Within GGA-PBEsol, trigonal Al3InN3As (space group P3m1) (under biaxial strain of +3% in the (0001) plane) is found to have a volume of 15 A^3/atom.
Within GGA-PBE, hexagonal AlAg3Na (space group P6/mmm) is found to have a volume of 20 A^3/atom.
orthorhombic Pt3IrMo4 (space group Pmm2) (under biaxial strain of -2.25% in the (001) plane) was studied in DFT-LDA, where its volume equals 14 A^3/atom.
Within vdW-DF-cx, orthorhombic CdAu4K2S4 (space group Ibam) is found to have a volume of 24 A^3/atom. When it is measured, the volume is 24.60 Å³/atom (diffraction).
Within GGA-PBEsol, tetragonal NiCo3Si8 (space group I4/mmm) (under biaxial strain of +0.75% in the (001) plane) is found to have a volume of 13 A^3/atom.
tetragonal VTa2C3 (space group I4/mmm) was studied in GGA-PBEsol, where its volume equals 10 A^3/atom.
Within GGA-PBEsol, tetragonal GeZr3O8 (space group P-4m2) is found to have a volume of 11 A^3/atom. When GeZr3O8 (I-42m) is measured, the volume is 10.91 Å³/atom (diffraction).
GaP (space group R-3m) (at 12 GPa) was studied in MACE-MPA-0 (machine-learned potential), where its volume equals 18 A^3/atom. Measurements on GaP (F-43m) at ambient pressure find a volume of 20.24 Å³/atom (diffraction).
cubic InNiLi2 (space group F-43m) was studied in SevenNet-0 (machine-learned potential), where its volume equals 15 A^3/atom.
Within GGA-PBEsol, orthorhombic NiFeMn (space group Imm2) (under biaxial strain of +2.4% in the (001) plane) (remark: doubtful) is found to have a volume of 10 A^3/atom.
Within DFT-LDA, TaAl5 (space group R-3c) (+1.5% uniaxial strain along [0001]) is found to have a volume of 16 A^3/atom.
orthorhombic NiHfSi2 (space group Pmma) was studied in PET-OMat-S (machine-learned potential), where its volume equals 15 A^3/atom.
Within DFT-LDA, monoclinic HgMgS10 (space group C2/m) is found to have a volume of 20 A^3/atom.
MnP-type FeP (space group Pnma) (-2% biaxial strain in the (001) plane) was studied in GGA-PBEsol (remark: not the ground state), where its volume equals 11 A^3/atom. When unstrained FeP (Pnma) is measured, the volume is 11.80 Å³/atom (diffraction).
Within PET-OMat-S+D3(BJ) (machine-learned potential), wurtzite-derived magnesium germanium nitride (under biaxial strain of -2% in the (001) plane) is found to have a volume of 11 A^3/atom.
monoclinic Mo3WO12 (space group Pm) was studied in rev-vdW-DF2, where its volume equals 13 A^3/atom.